compound & symmetry & system & theory & remark & result & expt. \\
\hline
ZnF$_{2}$(101)/Te$_{2}$SO$_{7}$(110) & - & - & r2SCAN+rVV10 & - & work per unit area to separate the interface into two free surfaces 0.685 J/m2; closest atomic contact across the interface 1.90 Å; interface dipole -0.127 eV & - \\
single-layer WSSe (Se side down) on an IrO$_{2}$(110) electrode & - & - & r2SCAN+rVV10 & - & rigid work of separation 0.627 J/m2; height of the monolayer above the substrate surface 2.17 Å; work function Φ of the contact 6.06 eV; vacuum level change (sheet-covered minus bare surface) -0.191 eV & - \\
Li$_{2}$Te(110)/Mg$_{2}$Ge(110), lattice match 3 & - & - & r2SCAN+rVV10 & - & work per unit area to separate the interface into two free surfaces 1.26 J/m2; closest atomic contact across the interface 2.66 Å; interface dipole -0.561 eV & - \\
SrTiO$_{3}$(100)/BiOI(001) & - & - & r2SCAN+rVV10 & - & work per unit area to separate the interface into two free surfaces 0.405 J/m2; closest atomic contact across the interface 3.15 Å; interface dipole 0.773 eV & - \\
BaF$_{2}$(111)/CuAlS$_{2}$(110) heterointerface, lattice match 2 & - & - & r2SCAN+rVV10 with HSE06 band edges & - & VBO (film relative to the substrate) -4.51 eV; CBO (film relative to the substrate) 1.19 eV & - \\
epsilon-NiIn & P6/mmm & - & r²SCAN & - & E$_{form}$ -0.22 eV atom⁻¹ & formation enthalpy = -47.3 kJ/mol (at 298 K) \\
γ′-Ni3Al & Pm-3m & (111) surface & PET-MAD, on structures that it relaxed and DFT didn't & on (111), O next to Al and Ni, H to Ni & MLIP energy of adjacent coadsorbed H$_{2}$O fragments (MLIP-relaxed structures) -1.18 eV & - \\
InSe(0001) [P6$_{3}$/mmc]/rhombohedral Al$_{2}$O$_{3}$(0001) heterointerface & - & - & r2SCAN+rVV10 with HSE06 band edges & - & VBO (film relative to the substrate) 1.59 eV; CBO (film relative to the substrate) -5.48 eV & - \\